First-principles data

[MS-PBEl] Cd2Rb2F4BrCl (space group I4mm): calculated band gap = 3.5 eV
[evGW0@r²SCAN] Zn2MgS3 (space group I-4m2), [001]–[110] shear strain: +1.5%: calculated band gap = 4.1 eV
[HSE06] Cd2GeSe4 (space group I-4): calculated band gap = 1.9 eV
[HSE06] GaCsSe2 (space group C2/c): calculated band gap = 3.5 eV
[HSE06] In3PdRh2Mg3 (space group P-62m): calculated band gap = 0.0 eV
[HSE06+D3] AsAt3 (space group R-3), 6 GPa: calculated band gap = 1.6 eV
[HISS] L12-ordered CoNi3: calculated band gap = 0.0 eV
[OFR2] HfZrS3Te (space group P3m1), (0001) in-plane biaxial strain of +1%, no out-of-plane cell relaxation: calculated band gap = 0.0 eV
[LDA (VWN)] V2Ba2Se2OF2 (space group I4/mmm) (remark: not the ground state): calculated band gap = 0.0 eV
[LC-ωPBE] InLuS2 (space group P63/mmc): calculated band gap = 5.1 eV
[HSE06] GaMg2AuO4 (space group I-42m), lattice fixed to that of AgMg2GaO4: calculated band gap = 1.3 eV
[evGW0@PBEsol] SiP (space group R-3m): calculated band gap = 1.0 eV; vs measured: SiP (Cmc21): band gap 1.71 eV
[HSE06] WLuN3 (space group Pm): calculated band gap = 1.6 eV
[B3PW91] ordered Mg0.25Cd0.75Se (space group P-43m): calculated band gap = 2.3 eV
[HSE06] HgSn2MgSe4 (space group P2/m): calculated band gap = 0.0 eV
[r²SCAN+rVV10] Cd4SnSe4Te (space group R3m): calculated band gap = 0.0 eV
[PBEsol] NiCuAl (space group Cmcm), -2.4% biaxial strain in the (010) plane: calculated band gap = 0.0 eV
[HSE06] SrBaBr2 (space group R-3m): calculated band gap = 0.0 eV
[PBEsol] Al2Rh3Fe (space group P4/mmm), under uniaxial strain of -1.5% in the [100] direction: calculated band gap = 0.0 eV
[HSE06+D3(BJ)] HfSe3 (space group P21/m), -1% biaxial strain in the (001) plane (remark: doubtful: the result may have an error that comes from the set-up or the analysis): calculated band gap = 0.4 eV; vs measured: unstrained HfSe3 (ZrSe3 type, P21/m): optical gap 1.02 eV (diffuse reflectance spectroscopy)
[PBE0] GaIn2Lu2N5 (space group R-3m): calculated band gap = 3.0 eV
[r2SCAN] ordered ZrS1.5Te0.5 (space group P3m1): calculated band gap = 0.0 eV
[revTPSS] InCaGe (space group P3m1): calculated band gap = 0.0 eV
[PBEsol] SrB2PtO6 (space group R-3), at 2 GPa: calculated band gap = 2.3 eV
[LDA] MgCa2TeO6 (space group C2/m): calculated band gap = 3.1 eV
[optPBE-vdW] ZnLaAs (space group P63/mmc): calculated band gap = 0.0 eV
[B1WC] MgZnHgO3 (space group P2/m), +2% uniaxial strain along [001]: calculated band gap = 2.3 eV
[HSE12s] HgAg2GeSSe3 (space group Cm), (001) in-plane biaxial strain of +1%, no out-of-plane cell relaxation: calculated band gap = 0.8 eV
[HISS] Ga2Na2O2SSe (space group Pm), biaxial ε∥ = +2%, (001) plane: calculated band gap = 4.0 eV
[HSE06] Sn2AuCo2 (space group P3m1), 3 GPa: calculated band gap = 0.0 eV
[RS-DDH] Na2CsSbO4 (space group I-42m): calculated band gap = 5.8 eV
[BEEF-vdW] 1T-PdS2 (space group P-3m1), on the lattice of PdSe2: calculated band gap = 0.0 eV; vs measured: unstrained PdS2 (Pbca): band gap 0.7 eV